{"compound": "L10 FePd", "space_group": "P4/mmm", "method": "PBEsol", "density of states within about 0.2 eV of the Fermi level [states/eV per atom]": 0.632, "mean Fermi velocity [10⁵ m/s]": 4.689, "spin polarisation near the Fermi level [%]": -57.60, "largest spin moment on one atom [μB]": 2.869, "measured": "ordered moment = 3.01 μB (for Fe, extrapolated from room temperature to 0 K, by neutron diffraction)"}
{"compound": "Co1 Pd1 Si1", "space_group": "P-62m, no. 189", "method": "PBEsol", "lattice constant a [Å]": 5.951, "lattice constant c [Å]": 3.589}
{"compound": "Mo4 S3 Te5", "space_group": "P3m1, no. 156", "system": "Te-site Se (Se_Te) (site 1 of 5), 1/15 substitution", "method": "LDA", "calculated gap between filled and empty levels [eV]": 0.031}
{"compound": "MnB2 (manganese diboride)", "space_group": "P6/mmm, no. 191", "method": "PBEsol", "lattice constant a [Å]": 2.987, "lattice constant c [Å]": 2.882, "measured": "a = 3.006, c = 3.037 Å (powder X-ray diffraction)"}
{"compound": "Al1 B1 N2", "space_group": "Pmc2_1, no. 26", "system": "Al-site Hg (Hg_Al), Hg doping level: 12.5%", "method": "PBE+rVV10L", "net spin moment of the cell [μB]": 0.976, "largest spin moment on one atom [μB]": 0.199}
{"compound": "Al10 Mo1 W1", "space_group": "P312, no. 149", "system": "Al-site Zn (Zn_Al) (site 4 of 5), 1/40 substitution", "method": "SevenNet-0 (machine-learned potential)", "substitution energy [eV]": 0.37}
{"compound": "hcp copper", "space_group": "P6_3/mmc, no. 194", "system": "(10-10) slab, 8.7 Å thick film", "method": "r2SCAN", "remark": "doubtful: it includes the strain energy of another functional's geometry", "surface energy [J/m2]": 1.61, "measured": "Cu (phase not stated): mean surface energy = 1.72 J/m² (at the melting point)"}
{"compound": "BiSb (bismuth antimonide)", "space_group": "R3m, no. 160", "system": "(11-20) slab, 11.1 Å thick film", "method": "PBE", "electron affinity [eV]": 4.29}